Calculated properties

Crystal  Space group  Case  Functional  Remark  Result  measured
Ge  Ia-3  at 8 GPa  PBE+D3(BJ)  -  volume 19.2 Å³/atom  Ge (Fd-3m) at ambient pressure: volume = 22.63 Å³/atom (diffraction)
Ta2O5  Pmm2  -3% biaxial strain in the (001) plane  r2SCAN meta-GGA  -  electron effective mass 0.60 m_e  -
InAl2P3  P3m1  on the lattice of InAl2As3  PET-OMAD-S (machine-learned potential)  -  bulk modulus 47 GPa  -
BaSrTi2O6  P4/mmm  -2.4% uniaxial strain along [110], other dimensions held  GGA-PBEsol  -  energy relative to the unstrained cell 8.096 meV/atom; uniaxial stress, positive in tension -8.878 GPa  -
Pb2ZrSnO6  Fm-3m  -  AM05  -  volume 13.8 Å³/atom  -
cubic perovskite YAlO3  Pm-3m  -  GW (G0W0 from PBE)  -  calculated band gap 4.56 eV  -
ordered Hf0.25Ti0.75Si  Pm  -  DFT-LDA  -  volume 14.8 Å³/atom  -
TaTi3Si4  Pm  -  WC  doubtful: it includes the strain energy of another functional's geometry  formation energy -0.75 eV/atom  -
ErFe2Co6As5  Pmmn  -  GGA-PBE  -  formation energy -0.33 eV/atom  -
In5Al2P2As5  R3m  -  MACE-MPA-0 (machine-learned potential)  -  formation energy -0.29 eV/atom  -
AlGaN2  P3m1  -  SevenNet-l3i5 (machine-learned potential)  -  elastic constant C44 91.44 GPa; Poisson's ratio (Hill average) 0.261; Vickers hardness (empirical estimate) 15.60 GPa; longitudinal speed of sound in a polycrystal 8.297 km/s; transverse speed of sound in a polycrystal 4.720 km/s; elastic Debye temperature 698.9 K  -
In4GaAlSb6  P3m1  -  GGA-PBEsol  -  density 5.441 g/cm³; mean distance to the nearest neighbour 2.742 Å; lattice constant a 4.510 Å; lattice constant c 22.30 Å; mean distance from the Sb site to its first shell of neighbours 2.768 Å  -
KRhIn  F-43m  -  GGA-PBE  -  volume 26.6 Å³/atom  -
Sr2HfPbO6  P4/mmm  -  DFT-LDA  doubtful: it includes the strain energy of another functional's geometry  formation energy -2.83 eV/atom  -
α-Si3N4  -  +1% biaxial strain in the (0001) plane  GGA-PBEsol  doubtful  hole mass (harmonic mean over directions) 1.329 m_e  -
SnVS2Se2  -  2D sheet  GGA-PBEsol  -  work function 5.55 eV  -
ordered MgS0.5Se0.5  P3m1  -  LDA+U  -  volume 23.5 Å³/atom  -
In2MnF4  I4/mmm  -  GGA-PBEsol  -  volume 16.8 Å³/atom  -
V3PdCu3Zn  P4mm  -  PET-MAD-S 1.6 (machine-learned potential)  -  lowest optical phonon at the zone centre (negative if imaginary) 124.2 cm⁻¹  -
HfCo2  Fd-3m  at 12 GPa  r2SCAN meta-GGA  without LO-TO splitting  highest zone-center phonon 364 cm-1  -
YAlN2  P3m1  -1.6% biaxial strain in the (0001) plane  GGA-PBE  -  hole mass (harmonic mean over directions) 1.313 m_e  -
GeSb2Te4  -  2D sheet  GGA-PBE  -  electron effective mass 0.09 m_e  -
anatase HfO2  -  -  HSE06 hybrid DFT  -  calculated band gap 6.05 eV  HfO2 (amorphous): band gap = 5.7 eV (electron energy loss spectroscopy)
ordered Hf0.25Ti0.5Zr0.25O2  Pmm2  +1.8% shear strain between [010] and [001]  SevenNet-0 (machine-learned potential)  -  energy relative to the unstrained cell 0.367 meV/atom; shear stress 0.539 GPa  -
WCrGe2Si2  Amm2  -  GGA-PBE  -  volume 13.9 Å³/atom  -
monoclinic SrC2  -  -  MACE-MPA-0 (machine-learned potential)  -  shear modulus (Hill average) 18.92 GPa; Young's modulus (Hill average) 50.86 GPa  -
L12 PtNi3  Pm-3m  -  GGA-PBE  -  magnetic moment 0.62 μB/atom  saturation moment per atom = 0.415 μB (Cu3Au type, 0 K, ordered state)
Au3NbSe4  P-43m  -  PET-OMAD-S (machine-learned potential)  -  lowest optical phonon at the zone centre (negative if imaginary) 31.29 cm⁻¹  -
LiAg2Ge  Fm-3m  -  PET-MAD-S 1.6 (machine-learned potential)  -  lowest optical phonon at the zone centre (negative if imaginary) 93.02 cm⁻¹  -
ordered In0.5Al1.5O3  R3  +2% biaxial strain in the (0001) plane  GW (G0W0 from PBEsol)  -  calculated smallest direct gap 5.484 eV  -
YZnGaO4  R3m  +1.6% biaxial strain in the (10-10) plane  GGA-PBEsol  -  lattice constant c 25.43 Å; density 5.503 g/cm³; mean distance to the nearest neighbour 1.993 Å; shortest distance from Zn to its first shell of neighbours 1.978 Å; longest distance from Zn to its first shell of neighbours 2.048 Å; strain normal to the (10-10) plane -1.673 %  -
A15 Cr3Ge  -  -3% uniaxial strain along [110], other dimensions held  GGA-PBE  -  density of states within about 0.2 eV of the Fermi level 0.755 states/eV per atom; energy relative to the unstrained cell 14.76 meV/atom; uniaxial stress, positive in tension -13.56 GPa  -